Within r²SCAN+rVV10, Au5Fe2Si [Pbam] (remark: not the ground state) is found to have a magnetic moment of 0.80 Bohr magnetons per atom.
TmKS2 [R-3m] was studied in r2SCAN meta-GGA, where its magnetic moment equals 0.50 Bohr magnetons per atom.
Experimentally, unstrained Ni (Fm-3m) has a saturation moment per atom of 0.62 μB (experimental value quoted from the CRC Handbook). hcp Ni [P6_3/mmc] (+1.5% shear strain between [0001] and [1-100]) was studied in r2SCAN meta-GGA, where its magnetic moment equals 0.70 Bohr magnetons per atom.
Within r2SCAN meta-GGA, Fe2Ni9Ge [P4/mmm] is found to have a magnetic moment of 0.96 Bohr magnetons per atom.
Within r2SCAN meta-GGA, Co2Nb [P6_3/mmc] (-0.8% biaxial strain in the (0001) plane) (remark: doubtful) is found to have a magnetic moment of 0.85 Bohr magnetons per atom.
Experimentally, CoFeTiSi (F-43m) has a saturation moment per atom of 0.3108 μB (magnetometry). CoFeTiSi [P4_222] was studied in DFT (PBEsol), where its magnetic moment equals 0.22 Bohr magnetons per atom.
Within SOGGA11, MnIn4CuSe8 [R3m] is found to have a magnetic moment of 0.28 Bohr magnetons per atom.
Ni3In [P63/mmc] (+4.5% biaxial strain in the (0001) plane) was studied in MS-B86bl, where its magnetic moment equals 0.23 Bohr magnetons per atom.
Within HSE06 hybrid DFT, Co5CuAl6 [Cmmm] is found to have a magnetic moment of 0.37 Bohr magnetons per atom.
Within DFT-LDA, Rh3Cr [Pm-3m] (+1% biaxial strain in the (001) plane) is found to have a magnetic moment of 0.27 Bohr magnetons per atom.
OsMnBaO6 [P312] (spins parallel) was studied in r2SCAN meta-GGA, where its magnetic moment equals 0.27 Bohr magnetons per atom.
When Fe0.5Ni0.5 (alloy, Fm-3m) is measured, the saturation moment per atom is 1.69 μB (experimental value quoted from Swartzendruber et al.). Within MS-B86bl, L10 FeNi [P4/mmm] is found to have a magnetic moment of 1.71 Bohr magnetons per atom.